- hexagonal SnIn3Pd8 (P-6m2, #187): PBE average volume per atom 17.2 Å3/atom
- bcc nickel: revPBE average volume per atom 11.2 Å3/atom [measured: Ni (Fm-3m): volume 10.94 Å³/atom (293 K, diffraction)]
- tetragonal ordered In0.5Ga0.5Te (P4/mmm, #123): PBEsol average volume per atom 27.6 Å3/atom
- GeSi5C2 (Pmm2), +0.5% biaxial strain in the (001) plane: PBE average volume per atom 15.3 Å3/atom
- rhombohedral CuTa (R-3m, #166): PET-OMat-S (machine-learned potential) average volume per atom 15.6 Å3/atom
- HfTaC2 (R-3m): PBE average volume per atom 11.8 Å3/atom
- trigonal Sn3CuAu2 (P-3m1, #164), uniaxial strain ∥ [1-100]: +1%: PET-OMat-S (machine-learned potential) average volume per atom 22.4 Å3/atom
- Heusler Co2MnSi (Fm-3m, #225), external pressure of 7.5 GPa: PBEsol average volume per atom 10.4 Å3/atom [measured: Co2MnSi (Fm-3m) at ambient pressure: volume 11.09 Å³/atom (diffraction)]